Simulation summary

crystal & space group & case & theory & average volume per atom [Å³ per atom] & experiment \\
\hline
hexagonal WC & P$\bar{6}$m2, #187 & at 10 GPa & DFT (PBE) & 10.3 & WC (P-6m2) at ambient pressure: volume 10.32 Å³/atom (diffraction) \\